Computed values

LaYO₃ (lanthanum yttrium oxide) in P3m1, -2.4% biaxial strain parallel to (0001)
functional: HSE06@PBE
theoretical minimum direct band gap: 6.355 eV

PtTiRb₄Br₁₂ in P3̄m1, +1.6% biaxial strain in (0001), no Poisson relaxation
functional: CHGNet 0.3.0+D3(BJ) (machine-learned potential)
E_strain: 1.700 meV per atom
mean in-plane stress σ_∥ (positive = tensile): 0.527 GPa

NbTaNa₂O₆ in R3, +3% biaxial strain in (0001), no Poisson relaxation
functional: PBE
theoretical energy gap: 2.73 eV

SnNa₄O₃ in Cc, -2.4% biaxial strain in (100), no Poisson relaxation
functional: PBE0@PBE
theoretical energy gap: 3.42 eV

InSe in Pnnm
functional: PET-OMAD-S (machine-learned potential)
Voigt–Reuss–Hill shear modulus: 17.54 GPa
E_VRH: 44.05 GPa
max. Γ phonon freq. (computed cell): 219.4 cm⁻¹
Poisson's ratio (Voigt–Reuss–Hill average): 0.256
polycrystalline longitudinal sound velocity: 2.916 km/s
transverse elastic wave velocity in the polycrystal: 1.670 km/s

InScYN₃ in Imm2, shear strain of +1.8% between the [001] and [100] directions
functional: PBEsol
frequency of the lowest Γ-point optical mode (negative values denote imaginary frequencies): 117.8 cm⁻¹
direction-averaged optical dielectric constant: 9.523
zero-frequency electronic refractive index (directional average): 3.086

W (tungsten)
functional: PBEsol
V/N: 15.7 A^3/atom
experiment: volume 15.85 Å³/atom (298 K, diffraction)

Zn5Se2Te3 in R3m, -3.6% biaxial strain in the (0001) plane
functional: Stillinger-Weber (force field)
E_strain: 37.74 meV per atom
mean in-plane stress σ_∥ (positive = tensile): -7.194 GPa

NiCoFe₂ in P6̄m2, +1% biaxial strain parallel to (112̄0)
functional: PET-OMat-S (machine-learned potential)
V/N: 10.4 A^3/atom

Zr₃HfCN₃ in R3m
functional: PBE
density of states within about 0.2 eV of the Fermi energy: 0.303 states/eV per atom

α′-FeCo
functional: RPBE
V/N: 11.9 A^3/atom
experiment: volume 11.66 Å³/atom (diffraction)

Al₅AgTi₂ in P2
functional: PBEsol
mean distance between the silver site and the 12 closest atoms: 2.828 Å